Simulation summary

According to DFT (r2SCAN), a Ra5N3(0001) slab (No. 166) (remark: on the second side of (0001), C next to Ra, H to N and Ra) has a ΔE‡_diss from CH4(g) (r²SCAN) of 0.68 eV and a transition-state energy ETS for dissociative adsorption of CH4 (r²SCAN) of 0.68 eV.

At the r²SCAN+U level, CrTa16Mo7O48 (P-1) shows a shear modulus μ of 90 GPa and a Young's modulus of elasticity of 231 GPa.

At the DFT (r2SCAN) level, RhAuPb2 (No. 164) shows a V/N of 22.7 Å3/atom.

At the rev-vdW-DF2 level, Cs3Na2GeAs3 (No. 12) shows a formation energy of -0.49 eV atom⁻¹.

According to DFT (r2SCAN), Y5Ru3 (No. 123) has a shear modulus μ of 33 GPa and a Young's modulus of elasticity of 85 GPa.

According to r²SCAN, against HSE06's band edges, interstitial F in AlTiSbO6 (P42nm) has a position of the defect's donor level below E_CBM of 1.55 eV, a defect acceptor level above the valence band edge of 1.80 eV and a depth ΔE of the deepest defect level from the closer of Ec and Ev of 1.55 eV.

According to DFT (r2SCAN), TiTaFe4Al2H (No. 47) has a V/N of 11.3 Å3/atom.

According to PBEsol, with faces that a learned potential relaxed and DFT didn't, Ba3TiO5 (No. 140) has a formation energy of a 5 nm nanoparticle from MLIP-relaxed slabs (no DFT relaxation) of -2.870 eV atom⁻¹.

According to r²SCAN+U, RhTiCl6 (No. 5) has a formation energy of -1.37 eV atom⁻¹.

According to DFT (r2SCAN), RhTi3V4S14 (No. 1) has a bulk modulus K of 53 GPa.

According to r²SCAN+rVV10, an alpha-lithium metagallate(0001) slab has an ionization potential (IP) of 4.07 eV.

According to DFT (r2SCAN), MnFe2Al2 (No. 65) has a bulk modulus K of 120 GPa.

At the DFT (r2SCAN) level, tricalcium tellurate (Ca3TeO6) (No. 163) shows a V/N of 14.4 Å3/atom.

According to DFT (r2SCAN), Ti2TaC3 (No. 65) has a theoretical density of 8.25 g/cm^3, an energy relative to competing phases of -2 meV per atom, an E_coh per atom of 7.64 eV atom⁻¹ and a density of states at the Fermi energy of 0.25 per eV per atom.

At the r²SCAN+rVV10 level, Bi16Te23 (No. 12) shows a formation energy of -0.19 eV atom⁻¹.

At the G0W0 from r²SCAN, with the vacuum from r²SCAN level, a Tm8C3S6(2-1-12) slab (No. 162) (against: TiO2) (remark: 4f levels left out) shows an ionization energy (G0W0) of 4.69 eV and a depth of the G0W0 quasiparticle conduction band edge below the vacuum level of 3.80 eV.

At the DFT (r2SCAN) level, Be2GaPN4 (No. 121) shows a V/N of 8.6 Å3/atom.

At the DFT (r2SCAN) level, BYF (BaY2F8) (No. 12) shows a V/N of 14.0 Å3/atom.

At the RPBE level, a Fe2Pd7(133) slab (No. 69) shows an adsorption energy of atomic oxygen at the GGA-RPBE level of 0.39 eV.

According to DFT (r2SCAN), K4PtO5 (No. 5) has an energetic preference for ferromagnetism over the lowest-lying alternative ordering of -5 meV per magnetic atom.

According to r²SCAN+rVV10, HgBe7Te8 (R3m) has a magnetic moment per atom of 0.00 μ_B/atom.

At the DFT (r2SCAN) level, Co2Ir3 (P63/mmc) shows a shear modulus μ of 177 GPa and a Young's modulus of elasticity of 443 GPa.

According to DFT (r2SCAN), BaLu2S4 (No. 63) has a V/N of 24.8 Å3/atom. As measured, BaLu2S4 (Pnma) has a volume of 24.44 Å³/atom (293 K, diffraction).

At the r²SCAN+rVV10 level, MgAl2SiP4 (No. 31) shows a calculated Eg of 1.98 eV.

According to DFT (r2SCAN), the (201) surface of WO3 (P212121) (on: cation) has an E_ads (H2O, metal/metalloid ion site) of -1.30 eV, an E_ads (NH3, metal/metalloid ion site) of -1.71 eV and a H2O adsorption energy minus NH3 adsorption energy on a metal/metalloid cation of 0.40 eV.

At the DFT (r2SCAN) level, Cu12SbAs3 (No. 161) shows a bulk modulus K of 106 GPa.

At the DFT (r2SCAN) level, Sr4As2O (No. 129) shows a formation energy of -1.78 eV atom⁻¹.

At the hybrid DFT (HSE06) level, LuCuO2 (No. 166) shows a calculated smallest direct gap of 4.10 eV.

At the hybrid DFT (HSE06) level, lead hafnium oxide (PbHfO3) (No. 14) shows a calculated smallest direct gap of 3.85 eV and a calculated SOC-corrected band gap of 3.65 eV. As measured, PbHfO3 (perovskite, Pbam) has a band gap of 3.4 eV (optical measurement).

According to r²SCAN+rVV10, Sc4Zr9S24 (No. 8) has a bulk modulus K of 40 GPa.

According to rev-vdW-DF2, W3Mo3Te8 (No. 148) has a V/N of 25.6 Å3/atom.

At the DFT (r2SCAN) level, Na2AgAl13Te20 (No. 1) shows a V/N of 32.4 Å3/atom.